We ran HSE06 on Ga2Te3 [Cc] and found that its calculated direct gap E_g^dir is 1.51 eV, its calculated E_g (with SOC) is 1.14 eV and its calculated minimum direct band gap with spin-orbit coupling is 1.30 eV. When Ga2Te3 (F-43m) is measured, the band gap is 1.1 eV (298 K).

We ran HSE06 on AuSbSe2 [R-3m] and found that its calculated direct gap E_g^dir is 1.84 eV, its calculated E_g (with SOC) is 0.77 eV and its calculated minimum direct band gap with spin-orbit coupling is 1.81 eV.

We ran HSE06 on SrBiO2Cl [Cmcm] and found that its calculated direct gap E_g^dir is 4.60 eV, its calculated E_g (with SOC) is 4.22 eV and its calculated minimum direct band gap with spin-orbit coupling is 4.28 eV. Experiment gives it a band gap of 3.5 eV (powder).

We ran HSE06 on SrAu2GeS4 [I222] and found that its calculated direct gap E_g^dir is 1.81 eV, its calculated E_g (with SOC) is 1.43 eV and its calculated minimum direct band gap with spin-orbit coupling is 1.76 eV.

When C12H21ClO3Sn2 [P-1] is calculated with HSE06, the calculated direct gap E_g^dir is 5.38 eV, the calculated E_g (with SOC) is 5.35 eV and the calculated minimum direct band gap with spin-orbit coupling is 5.39 eV.

When TbHICl [R3m] is calculated with HSE06 (remark: 4f levels left out), the calculated direct gap E_g^dir is 4.40 eV, the calculated E_g (with SOC) is 3.96 eV and the calculated minimum direct band gap with spin-orbit coupling is 4.07 eV.

We ran HSE06 on BaGa2O4 [Ama2] and found that its calculated direct gap E_g^dir is 4.81 eV and its calculated E_g (with SOC) is 4.80 eV.

When V3SeBr7 [Cm] is calculated with r2SCAN+U+rVV10, the calculated direct gap E_g^dir is 0.95 eV.